rhombohedral AlLu₂O₆Sc (R3, rhombohedral); PBE (remark: doubtful: it includes the strain energy of another functional's geometry); energy relative to the R3̄ ordering with 73% unlike pairs: 31.21 meV per atom
cubic GeZn₂ (Fm3̄m, cubic); PBEsol; C44: 20.03 GPa; Poisson's ratio ν_H in the Hill approximation: 0.402; polycrystalline longitudinal sound velocity: 3.780 km s⁻¹; polycrystalline transverse sound velocity: 1.528 km s⁻¹; Debye temperature (elastic): 198.5 K
C15 TaV₂ (Fd3̄m, cubic), uniaxial strain ∥ [001]: -0.75%; PBE; average volume per atom: 15 Å3/atom [observed: unstrained TaV2 (Fd-3m): volume 15.29 Å³/atom (diffraction)]
monoclinic CdO₆Si₂Sn (C2/c, monoclinic), (001) biaxial strain, ε = -1.2%; PBEsol (remark: doubtful); average electron effective mass: 2.18 m₀
AuSbP2O7 (C2); PBEsol (remark: doubtful); m_h* (harmonic average over directions): 1.855 m₀
trigonal ordered Cd₀.₅Zn₀.₅Se (P3m1, trigonal); PBEsol+D3; C13: 48.44 GPa; C33: 109.3 GPa; C44: 14.03 GPa; Poisson's ratio ν_H in the Hill approximation: 0.379; polycrystalline longitudinal sound velocity: 3.909 km s⁻¹; polycrystalline transverse sound velocity: 1.726 km s⁻¹
trigonal Co₂Pd (P3̄m1, trigonal), uniaxial strain ∥ [0001]: +1.5%; PBE; unit-cell parameter a: 2.620 Å; unit-cell parameter c: 6.396 Å; ρ: 9.795 g/cm^3; mean nearest-neighbour distance: 2.502 Å; shortest Pd–neighbor distance in the first coordination shell: 2.620 Å; largest Pd–ligand distance in the first coordination shell: 2.702 Å
tetragonal K2SnCl6 (P4/mnc); PET-OMat-S (machine-learned potential); relative energy E_rel (reference: Fm3̄m structure): -6.44 meV per atom
HfNiGeSi (Pmn21), +1.2% biaxial strain in the (010) plane; PBEsol; mean density of states in a window of roughly ±0.2 eV centred on E_F: 0.345 states/eV per atom; strain energy E_s: 2.991 meV per atom; average in-plane stress (tensile positive): 2.626 GPa
tetragonal Mg₂N₂Sr (P4mm, tetragonal), uniaxial strain ∥ [100]: -1%; SevenNet-l3i5 (machine-learned potential); average volume per atom: 17 Å3/atom
trigonal Mo₄N₆TiZr (P3̄m1, trigonal); PET-OMAD-S (machine-learned potential); C44: 241.9 GPa
zinc-blende aluminium nitride, (111) biaxial strain, ε = +2%; PBE+D3(BJ)-ATM; average volume per atom: 11 Å3/atom [observed: unstrained AlN (P63mc): volume 10.43 Å³/atom (diffraction)]
cubic CaFe₄Hf (F4̄3m, cubic); PBEsol; ΔE_f: 0.0 eV/atom
monoclinic Ag₃Sn₂Zn₃ (Pm, monoclinic), +1% biaxial (010) strain at constant perpendicular cell length; r2SCAN+rVV10; mean density of states in a window of roughly ±0.2 eV centred on E_F: 0.286 states/eV per atom
rhombohedral ClHNa₂ (R3̄m, rhombohedral), (0001) biaxial strain, ε = -0.8%; PBEsol; strain energy E_s: 0.422 meV per atom; average in-plane stress (tensile positive): -0.406 GPa
rhombohedral BrClLiNa (R3m, rhombohedral); PBE (remark: without LO-TO splitting); highest Γ-point phonon frequency: 289 cm-1
rhombohedral AgP₂Ta (R3̄m, rhombohedral), P = 2.5 GPa; SevenNet-0 (machine-learned potential); average volume per atom: 18 Å3/atom
tetragonal CGSe (P4/mmm, tetragonal), +3% [001] uniaxial strain, lateral dimensions fixed; LDA; mean density of states in a window of roughly ±0.2 eV centred on E_F: 0.418 states/eV per atom; Fermi velocity averaged over the Fermi surface: 7.330 10⁵ m/s
monoclinic ordered HgS₀.₇₅Se₀.₂₅ (Pm, monoclinic); PBE; ΔE_f: -0.4 eV/atom
tetragonal Au₂CaSe₄Zr (I4̄m2, tetragonal); PBE; average volume per atom: 25 Å3/atom
CuGeSTe (R3m); PET-OMat-S (machine-learned potential); K_0: 67 GPa
hexagonal CK₆Se (P6̄m2, hexagonal); PET-MAD-S 1.6 (machine-learned potential) (remark: without LO-TO splitting); highest Γ-point phonon frequency: 211 cm-1
SiGe3 (P-4m2); SevenNet-l3i5 (machine-learned potential); G_VRH: 33.35 GPa; Hill Young's modulus E_H: 86.72 GPa; C11: 121.1 GPa; C12: 44.93 GPa; C13: 52.76 GPa; C33: 108.6 GPa
monoclinic ordered Ge₀.₂₅Si₀.₇₅ (C2/m, monoclinic), +1.5% [100] uniaxial strain, lateral dimensions fixed; Tersoff (force field); strain energy E_s: 2.607 meV per atom; σ (uniaxial, tension positive): 2.660 GPa
triclinic Ba₅Co₂Cr₃O₁₄ (P1, triclinic); PBE+U; average volume per atom: 15 Å3/atom
cubic AlCu (Pm3̄m, cubic); PET-OMat-S (machine-learned potential); average volume per atom: 13 Å3/atom [observed: AlCu (C2/m): volume 14.03 Å³/atom (diffraction)]
orthorhombic O₃S₃W₂ (Cmm2, orthorhombic), P = 4 GPa; LDA; mean density of states in a window of roughly ±0.2 eV centred on E_F: 0.154 states/eV per atom
rhombohedral GaInO₆Sc₂ (R3, rhombohedral), (0001) biaxial strain, ε = +1.5%; SCAN; average electron effective mass: 0.42 m₀
rhombohedral C₅Si₄Ti (R3m, rhombohedral), (0001) biaxial strain, ε = +1%; PET-MAD-S 1.6+D3(BJ) (machine-learned potential); strain energy E_s: 3.385 meV per atom; average in-plane stress (tensile positive): 5.008 GPa
monoclinic Ru₅Ta₃W₂ (P2/m, monoclinic), (001) biaxial strain, ε = -2%; PBE; largest Ru–ligand distance in the first coordination shell: 3.224 Å; strain along the (001) plane normal: 2.277 %
orthorhombic ordered Sn₀.₅Ge₀.₅Te (Pmn2₁, orthorhombic); LDA (VWN); calculated E_g^dir: 0.390 eV
rhombohedral C₂TaTi (R3̄m, rhombohedral); PBE; ρλ perpendicular to the c-axis: 9.710 10⁻¹⁶ Ω m²; product of resistivity and electron mean free path along the c direction: 9.230 10⁻¹⁶ Ω m²